Computed values

Q: What does rVV10 give for InSe (indium monoselenide) in C2/m (+2% [100] uniaxial strain) (remark: doubtful: it relaxed to a cell whose proportions differ from the given one's by over 8%)?
A: The volume is 27.8 Å³/atom.

Task: estimate the mBEEF result for Mg$_3$P$_2$ (magnesium phosphide) in C2/m (-0.8% (001) biaxial strain).
Answer: volume 19.4 Å³/atom
In the lab, unstrained Mg3P2 (Pn-3m) shows a volume of 20.75 Å³/atom (diffraction).

Task: estimate the SevenNet-l3i5 (machine-learned potential) result for CoCu$_2$ in P2$_1$/m (remark: not the ground state).
Answer: volume 11.4 Å³/atom

Q: What does r2SCAN give for Y2In4O9 in Cm (+2% biaxial strain in the (001) plane)?
A: The volume is 13.1 Å³/atom.

Q: What does PBEsol give for Ni$_5$Mn$_2$Sb in I4/mmm?
A: The volume is 11.8 Å³/atom.

Q: What does PBEsol give for Nb2CN in P-3m1?
A: The volume is 10.7 Å³/atom.

Task: estimate the r²SCAN+D3(BJ) result for TaSeS in R$\bar{3}$m.
Answer: volume 21.1 Å³/atom

Task: estimate the GFN1-xTB (tight binding) result for PbBi$_2$Te$_2$Se$_2$ in P2/m (-3% [100] uniaxial strain).
Answer: volume 27.6 Å³/atom